Calculated properties

With PBEsol, we obtain for a neutral C interstitial defect (Cᵢ) in tetragonal CdPtY [I4mm] (pure-element reservoirs, 27-atom supercell) a defect formation energy of 2.0 eV.

Calculations on trigonal Al₆SbAs₅ [P31m] with HSE06@PBE yield a computed band gap of 2.0 eV.

With r2SCAN, we obtain for Fe3Ni2 [P4/mmm] an electronic density of states near the Fermi level (within about 0.4 eV) of 0.645 states/eV per atom, a degree of spin polarisation around EF of -56.41 % and a maximum local spin moment of 2.908 Bohr magnetons. In the lab, Fe0.6Ni0.4 (alloy, Fm-3m) shows an ordered moment of 2.44 μB (polycrystal, for Fe, 298 K, disordered, neutron scattering).

Calculations on the (112̄0) surface of trigonal Al₂CS [P3m1] (6.9 Å thin film) with PBE yield a conduction band minimum below the vacuum level of 3.4 eV.

With PBE, we obtain for Nb-site Zr (Zr_Nb) in WC-type NbN (1-in-18 replacement) (remark: doubtful: it includes the strain energy of another functional's geometry) a substitution energy of -0.3 eV.

Calculations on Se-site I (I_Se) in tetragonal Rh₂CuSe₄ [I4₁/amd] (1-in-16 replacement) with PBEsol yield an electronic density of states near the Fermi level (within about 0.4 eV) of 0.420 states/eV per atom.

Calculations on B substituting for C (next to 3 Ti and 3 Zr) in ZrTi2C3 [P-3m1] (1 in 12) with SCAN yield an electronic density of states near the Fermi level (within about 0.4 eV) of 0.174 states/eV per atom.

Calculations on orthorhombic Sb₂S₃ [Pnma] with PBE+D3(BJ) yield a cell volume per atom of 23 Å^3/atom. In the lab, Sb2S3 (Pnma) shows a volume of 24.16 Å³/atom (diffraction).